Crystal	Symmetry	System	Functional	Computed smallest direct gap [eV]	expt.
MgZn2O3	I-4m2	+1% biaxial strain in the (001) plane	RS-DDH	3.760	MgZn2O3 (alloy, P63mc): band gap 3.99 eV (film, optical transmission)